[MACE-MPA-0 (machine-learned potential)] HfZrCN in P-6m2, -3% (0001) biaxial strain: atomic volume = 12 Å^3/atom
[vdW-DF-C09] InGa2P3 in R3: atomic volume = 22 Å^3/atom
[PET-MAD-S 1.6 (machine-learned potential)] PbSnSSe in R3m: atomic volume = 27 Å^3/atom
[PET-MAD-S 1.6 (machine-learned potential)] Au7Ag in Pmmm: atomic volume = 18 Å^3/atom
[MACE-MPA-0 (machine-learned potential)] Ga2PN in P-4m2: atomic volume = 16 Å^3/atom
[MACE-MPA-0 (machine-learned potential)] ordered In0.4Ga0.6As in I-4m2, +1.5% uniaxial deformation along [110]: atomic volume = 26 Å^3/atom
[GFN1-xTB (tight binding)] ordered In0.5Ga0.5P in P3m1, P3m1 site ordering, fraction of unlike pairs = 38%: atomic volume = 24 Å^3/atom
[LDA] CoNi2Si6 in P-3m1: atomic volume = 12 Å^3/atom
[r²SCAN+D3(BJ)] copper(II) selenide in P4/nmm, -2.25% uniaxial deformation along [100]: atomic volume = 19 Å^3/atom; vs experimental value: unstrained CuSe (P63/mmc): volume = 19.31 Å³/atom (diffraction)
[PBE] CsOs2O6 in Fd-3m, +2% uniaxial strain along [001]: atomic volume = 15 Å^3/atom
[PET-OMat-S (machine-learned potential)] Pt2PdNiGe4 in Pm: atomic volume = 16 Å^3/atom
[PBE] zinc metasilicate in Imm2: atomic volume = 9 Å^3/atom; vs experimental value: ZnSiO3 (C2/c): volume = 11.05 Å³/atom (diffraction)